Task: estimate the r²SCAN result for Rh6Mg5Ge (Immm).
Answer: bulk modulus 141 GPa

Q: What does r²SCAN give for Ni2Mg3Ge (Fd-3m)?
A: The bulk modulus is 93 GPa.

Q: What does r2SCAN+U give for Li2MnVP2O8F2 (P-1)?
A: The bulk modulus is 85 GPa.

Task: estimate the r²SCAN result for CuHf4Si3 (Pmm2).
Answer: bulk modulus 156 GPa

Task: estimate the r²SCAN result for AuMgLi4 (P6/mmm).
Answer: bulk modulus 35 GPa

Q: What does r2SCAN+rVV10 give for Ni4InSb (P-6m2)?
A: The bulk modulus is 169 GPa.

Q: What does r²SCAN give for PdBaAs (P213)?
A: The bulk modulus is 65 GPa.

Q: What does r2SCAN+rVV10 give for BiCaBa (P4/nmm)?
A: The bulk modulus is 28 GPa.

Q: What does r²SCAN give for IrYNaO4 (P21/c)?
A: The bulk modulus is 117 GPa.

Q: What does r²SCAN give for NiCo4Ho (P-6m2)?
A: The bulk modulus is 156 GPa.

Task: estimate the r2SCAN+rVV10 result for RhY (Cmcm).
Answer: bulk modulus 104 GPa

Q: What does r²SCAN give for Al2MnCr3 (P4/mmm)?
A: The bulk modulus is 93 GPa.

Task: estimate the r²SCAN result for Sn3Na2 (Fdd2).
Answer: bulk modulus 24 GPa

Q: What does r²SCAN give for SrCsBr3 (Pnma)?
A: The bulk modulus is 18 GPa.

Q: What does r2SCAN+rVV10 give for CdI2-type SiS2 (P-3m1)?
A: The bulk modulus is 46 GPa.

Q: What does r²SCAN give for C49-TiSi2?
A: The bulk modulus is 135 GPa.
When TiSi2 (Fddd) is measured, the bulk modulus is 148.9 GPa (single crystal, Hill average of Nakamura's measured elastic constants).

Q: What does r²SCAN give for Ho4SeS2 (R-3m)?
A: The bulk modulus is 82 GPa.

Task: estimate the r2SCAN+U result for FeSb3(PO4)6 (R3).
Answer: bulk modulus 71 GPa

Task: estimate the r2SCAN+rVV10 result for In2BeCd4Te8 (I-4m2).
Answer: bulk modulus 37 GPa

Q: What does r2SCAN+rVV10 give for Hf4C3Sb (P63/mmc)?
A: The bulk modulus is 193 GPa.

Task: estimate the r²SCAN result for Ni2NbB2 (I4/mmm).
Answer: bulk modulus 284 GPa

Task: estimate the PBEsol result for GaTi2N MAX phase.
Answer: bulk modulus 172 GPa
In experiments on GaTi2N (P63/mmc), the bulk modulus is 189 GPa (anvil cell compression).

Task: estimate the r²SCAN result for ScBi3S6 (R-3).
Answer: bulk modulus 49 GPa

Task: estimate the r2SCAN+U result for FeMnSiO4 (Pnma).
Answer: bulk modulus 136 GPa